r2SCAN run on Rh2Al5 in P63/mmc finished: shear modulus μ = 86 GPa, Young modulus = 214 GPa
PBEsol run on manganese silicide (Mn4Si7) in P-4c2, #116 finished: calculated direct gap Eg^dir = 0.80 eV [measured: Mn4Si7 (P-4c2): smallest direct gap = 0.9 eV (film, optical absorption)]
r²SCAN+rVV10 run on intermetallic SrInBi2 in P4/mmm, #123 finished: shear modulus μ = 17 GPa, Young modulus = 46 GPa
the study of adsorption in HSE06+D4 (starting from r²SCAN+rVV10's structures) run on Bi3Br4LaO4 in Amm2, #38, (001) slab (remark: on one of two sides that nearly tie) finished: HSE06-D4 adsorption energy of CO = -0.30 eV
r²SCAN+rVV10 run on La2Pd2O7 in Fd-3m, (331) surface (remark: may be polar) finished: surface energy σ = 1.5 J m-2
r2SCAN run on B2C2Mg in I4/mcm, #140 finished: calculated E_gap = 1.2 eV
G₀W₀@r²SCAN run on Ga4SiO8 in C2/m, start: r²SCAN finished: smallest direct quasiparticle gap from G0W0 on top of r2SCAN = 5.67 eV, G₀W₀/r²SCAN gap difference Eg(direct) − Eg(fundamental) = 0.01 eV
r2SCAN run on scandium tantalum carbide (ScTa3C4) in Cmmm, #65 finished: calculated E_gap = 0.0 eV